AlCuO6Ti2 (R3, #146)
functional: DFT (PBE)
calculated E_g: 1.0 eV

calcite-type BGaO3 (R-3c, #167), +2% (10-10) biaxial strain
functional: r2SCAN meta-GGA
calculated E_g: 4.6 eV

GeO3Zr (Pm-3m, #221)
functional: DFT (PBE)
calculated E_g: 1.5 eV

HfO4Sn (Cmmm, #65)
functional: DFT (PBEsol)
calculated E_g: 2.1 eV

AlC2Ta3 (P63/mmc, #194), uniaxial strain ∥ [0001]: -2.25%
functional: r2SCAN meta-GGA
calculated E_g: 0.0 eV

FHSr (F-43m, #216), -1.5% (001) biaxial strain
functional: DFT-LDA
calculated E_g: 4.2 eV

AuMg3 (P63/mmc, #194), +0.8% (0001) biaxial strain
functional: DFT (PBEsol)
calculated E_g: 0.0 eV

Pb3ZrNb2O9 (Pm), on the lattice of Pb3ZrTi2O9
functional: DFT (PBEsol)
calculated E_g: 0.0 eV

wurtzite AsGa
functional: HSE06 hybrid DFT
calculated E_g: 1.4 eV
observed: AsGa (sphalerite, F-43m): band gap 1.42 eV (298 K)

InPtSn (F-43m, #216), uniaxial strain ∥ [001]: +3.6%
functional: r2SCAN meta-GGA
calculated E_g: 0.0 eV

Cl2CuMg2O2 (I4/mmm, #139)
functional: DFT-LDA
remark: doubtful: it relaxed to a cell whose proportions differ from the given one's by over 8%
calculated E_g: 0.0 eV

GeSi2N4 (R3m), +3.6% biaxial strain in the (11-20) plane, other dimensions held
functional: GFN1-xTB (tight binding)
calculated E_g: 1.9 eV

Bi2Ga2S3SeTe2, atomically thin sheet
functional: PBE0@PBE
calculated E_g: 1.5 eV

InN2Sc (R-3m, #166), at a pressure of 12 GPa
functional: GW (G0W0@PBEsol)
calculated E_g: 3.2 eV

Nb2Se3 (P21/m)
functional: DFT (PBE)
calculated E_g: 0.0 eV
observed: band gap 0 eV (a metal, no gap)

GaSnZr6 (P-6m2, #187), -3% (0001) biaxial strain
functional: DFT (PBEsol)
calculated E_g: 0.0 eV

InS, atomically thin sheet
functional: HSE06@PBE
calculated E_g: 2.7 eV

Au3CuNi2Sn2 (Amm2, #38), uniaxial strain ∥ [100]: -2.4%
functional: DFT (PBEsol)
calculated E_g: 0.0 eV

C2N2Se2Sr (C2/c, #15), uniaxial strain ∥ [001]: -2.4%
functional: PBE+D3(BJ)
calculated E_g: 3.3 eV

MoNTa (P4/nmm, #129), -2.25% (110) biaxial strain, out-of-plane dimension fixed
functional: DFT (PBE)
calculated E_g: 0.0 eV

C2TaZr (R-3m, #166)
functional: WC
calculated E_g: 0.0 eV

Al2InSb3 (Imm2, #44)
functional: SCAN
calculated E_g: 1.0 eV

Sb4SSe5, sheet
functional: r2SCAN meta-GGA
calculated E_g: 0.7 eV

AsCd2Cl (R3m, #160)
functional: DFT (PBE)
calculated E_g: 0.0 eV

Ge5C3 (Pmm2)
functional: DFT (PBE)
calculated E_g: 0.0 eV

chalcopyrite-type N2NaP, -2.4% (001) biaxial strain, out-of-plane dimension fixed
functional: GW (G0W0@PBEsol)
calculated E_g: 6.6 eV

Ag3Au3Sn2 (P4mm, #99), at a pressure of 10 GPa
functional: DFT (PBEsol)
calculated E_g: 0.0 eV

Pt5Te4 (P21/c, #14)
functional: optB88-vdW
calculated E_g: 0.0 eV

AlGaSc2Se6 (Cm, #8)
functional: optB88-vdW
calculated E_g: 0.3 eV

O6Pb2TiZr (Pmm2, #25)
functional: r2SCAN+rVV10
calculated E_g: 2.7 eV

GeSiO4 (Cmmm), -1% biaxial strain in the (001) plane
functional: DFT-LDA
calculated E_g: 3.1 eV

cubic ZrO2 (Fm-3m), at 8 GPa
functional: HSE06 hybrid DFT
calculated E_g: 5.2 eV
observed: ZrO2 (cubic fluorite, Fm-3m) at ambient pressure: band gap 5.8 eV (indirect)